Simulation summary

SG4 run on Xe in P6₃/mmc, hexagonal, at 4 gigapascals finished: calculated min. direct gap = 6.341 eV; vs measured: Xe (solid, Fm-3m) at ambient pressure: band gap 9.3 eV (55 K)
hybrid DFT (HSE06) run on KVCl6 in F-43m, +1% uniaxial strain along [111] finished: lattice parameter a = 9.896 Å, mass per unit volume = 2.075 g/cm³, average nearest-neighbour interatomic distance = 2.402 Å, shortest K nearest-neighbour distance = 3.491 Å, longest K–neighbour distance in the first coordination sphere = 3.522 Å, mean strain normal to the load axis = -0.298 %
PET-OMat-S (machine-learned potential) run on V₂AlN in P6₃/mmc, hexagonal finished: Hill shear modulus = 108.2 GPa, aggregate Young's modulus Y (VRH) = 265.6 GPa, C11 = 287.1 GPa, C12 = 55.29 GPa, C13 = 122.0 GPa, C33 = 307.9 GPa
hybrid DFT (HSE06) run on LaScOSe₂ in P4/nmm, tetragonal finished: calculated min. direct gap = 0.833 eV, median photon energy of the optical transitions = 5.674 eV
DFT (r2SCAN) run on FeGa₂ in Fddd, orthorhombic finished: m_h* (harmonic average over directions) = 0.240 m_0
DFT-PBEsol run on Cs₂BaF₄ in I4/mmm, tetragonal finished: volume per atom = 26.8 Å^3/atom
DFT (LDA) run on CrVO4-type PVO₄, udud magnetic order finished: net magnetization = 0.00 μB/atom
DFT (r2SCAN) run on Cd₃HgZn₄Se₈ in R3m, rhombohedral finished: conduction-band effective mass = 0.08 m_0
r²SCAN+rVV10+SOC run on YZnPb in P63/mmc, -2.25% biaxial strain in the (11-20) plane finished: calculated energy gap = 0.00 eV
DFT (r2SCAN) run on Cd₄N₂Se in Cmcm, orthorhombic, at the lattice parameters of Ca₄N₂Se finished: average nearest-neighbour interatomic distance = 2.475 Å, average distance from the Cd site to the atoms in its nearest-neighbour shell = 2.476 Å
HSE12s run on SiGeS₄ in I-4, tetragonal, (100) plane strained biaxially by -3% finished: calculated energy gap = 3.70 eV
PET-OMat-S (machine-learned potential) run on WTiCo₈Al₂ in P3m1, trigonal finished: lowest zone-center optical phonon frequency (negative if imaginary) = 68.44 1/cm
PBEsol+D3(BJ) run on SbSe2 in C2/m, +2% biaxial strain in the (001) plane (remark: doubtful) finished: m_h* (harmonic average over directions) = 0.148 m_0
DFT (r2SCAN) run on Ta₄VFe₅ in P4/mmm, tetragonal (remark: doubtful) finished: net magnetization = 0.48 μB/atom
hybrid DFT (HSE06) run on YbPt₅ in Cm, monoclinic, +2% biaxial strain in (001), no Poisson relaxation finished: DOS within ~0.2 eV of E_F = 0.823 states/eV per atom
SCAN run on Mn₆O in P-31m, trigonal, -2.25% uniaxial deformation along [11-20] finished: DOS within ~0.2 eV of E_F = 1.024 states/eV per atom
DFT-PBEsol run on antiperovskite Lu₃AlC finished: volume per atom = 20.6 Å^3/atom
DFT (LDA) run on SnTe₂ in P6₃mc, hexagonal (remark: doubtful: it relaxed to a cell whose proportions differ from the given one's by over 8%) finished: DOS within ~0.2 eV of E_F = 0.518 states/eV per atom
hybrid DFT (HSE06) run on Ag₃POTe₃ in Cm, monoclinic finished: mass per unit volume = 5.645 g/cm³, average nearest-neighbour interatomic distance = 2.282 Å, lattice parameter a = 9.549 Å, lattice parameter b = 8.555 Å, c lattice constant = 7.054 Å, angle between the a and c axes of the conventional cell = 129.7 °
AM05 run on LaAu in Pm-3m, cubic finished: DOS within ~0.2 eV of E_F = 0.926 states/eV per atom, average Fermi velocity = 5.728 10⁵ m/s
PBEsol+DMFT run on RuCoSi in P4/nmm, +3% biaxial strain in the (001) plane finished: calculated energy gap = 0.00 eV
r²SCAN+rVV10 run on YCr₂AlO₆ in R3, rhombohedral, R3-ordered, unlike-pair fraction 100% finished: largest local spin magnetic moment μ_spin = 2.572 μ_B
MVS run on MoO3-II in P21/m, -1.5% uniaxial strain along [100] finished: calculated min. direct gap = 2.962 eV; vs measured: MoO3 (orthorhombic alpha-MoO3, Pnma): smallest direct gap 3.2 eV (nanostructure, diffuse reflectance spectroscopy)
MACE-MPA-0 (machine-learned potential) run on Sn₅C₄O in Immm, orthorhombic, (001) plane strained biaxially by -1.5% finished: volume per atom = 13.5 Å^3/atom
DFT (r2SCAN) run on Zr₄NiPdP₂ in Pm, monoclinic finished: volume per atom = 17.5 Å^3/atom
MACE-MPA-0+D3(BJ) (machine-learned potential) run on Sn₄TeS₇ in P3m1, trigonal, (0001) plane strained biaxially by +1.5% finished: strain energy = 4.723 meV atom⁻¹, direction-averaged in-plane stress σ_ip (positive for tension) = 2.066 GPa
hybrid DFT (HSE06) run on EuFCl in P4/nmm, tetragonal, uniaxial [001] strain of +2%, laterally clamped finished: calculated energy gap = 2.69 eV
r²SCAN+D3(BJ)-ATM+SOC run on C₄H₁₂Br₆O₄Ta₂ in P-1, triclinic finished: volume per atom = 14.8 Å^3/atom; vs measured: volume 14.38 Å³/atom (100 K, diffraction)
DFT (r2SCAN) run on FeRhPt₄ in Amm2, orthorhombic finished: volume per atom = 14.8 Å^3/atom
PET-OMat-S (machine-learned potential) run on TlYbSe₂ in P6₃/mmc, hexagonal finished: formation energy from the elements = -1.37 eV/atom
vdW-DF2 run on AlTeF in P-1 finished: volume per atom = 25.2 Å^3/atom
DFT (r2SCAN) run on Mg₃MnO₄ in Pmmm, orthorhombic finished: volume per atom = 9.7 Å^3/atom